Calculated properties

SCAN predicts that antimony tetroxide in P4₂/mnm (remark: doubtful: it includes the strain energy of another functional's geometry) has an energy relative to the C2/c phase of 270.2 meV per atom. PBE0@PBE predicts that Pb₂SnS₄ in Ama2 has a calculated Eg^dir of 3.239 eV. revTPSS gives BaPbSn2O6 in I4mm an atomic volume of 14.0 Å³ per atom. PBE+D3(BJ) gives Hf₃ZrS₅Se₃ in Pm (under uniaxial strain of +1.5% in the [100] direction) a unit-cell edge length a of 6.411 Å, a b lattice parameter of 3.642 Å, a c-axis lattice parameter of 11.73 Å, a calculated density of 6.208 g cm⁻³, a mean nearest-neighbour (NN) spacing of 2.572 Å and a shortest Zr–neighbor distance in the first coordination shell of 2.550 Å. LDA predicts that InAl4PN6 in P3m1 has an atomic volume of 11.1 Å³ per atom. As measured, TaSi2 (P6222) has a volume of 14.47 Å³/atom (diffraction). PBEsol gives hexagonal tantalum disilicide an atomic volume of 14.4 Å³ per atom. PET-OMat-S (machine-learned potential) predicts that Hg4SnSe5 in I4/mmm (remark: without LO-TO splitting) has a highest Γ-point phonon frequency of 133 cm⁻¹. PBEsol predicts that YRh₂ in Fd-3m (-2.25% (001) biaxial strain) has a calculated density of 9.667 g cm⁻³, a mean nearest-neighbour (NN) spacing of 2.727 Å, a shortest Y–neighbor distance in the first coordination shell of 3.032 Å, a maximum distance from Y to its first-shell neighbors of 3.205 Å and a (001) out-of-plane strain of 2.611 %. LDA gives InGaNSb in P3m1 (under 1.5 GPa pressure) a calculated Eg of 0.00 eV. Experiment gives LaScO3 (Pnma) a band gap of 6.0 eV (onset of optical conductivity). HSE06 gives lanthanum scandate in I4/mcm a calculated Eg^dir of 4.710 eV. PBE predicts that umangite (Cu₃Se₂) (+1% (001) biaxial strain) has a N(E) within ~0.2 eV of EF of 0.856 states/eV per atom, an E_strain of 0.884 meV per atom and a ⟨σ∥⟩ (tension positive) of 0.745 GPa. PET-OMat-S (machine-learned potential) gives Na9Ga4 in Cmcm (-3% biaxial strain in the (001) plane) an atomic volume of 25.6 Å³ per atom.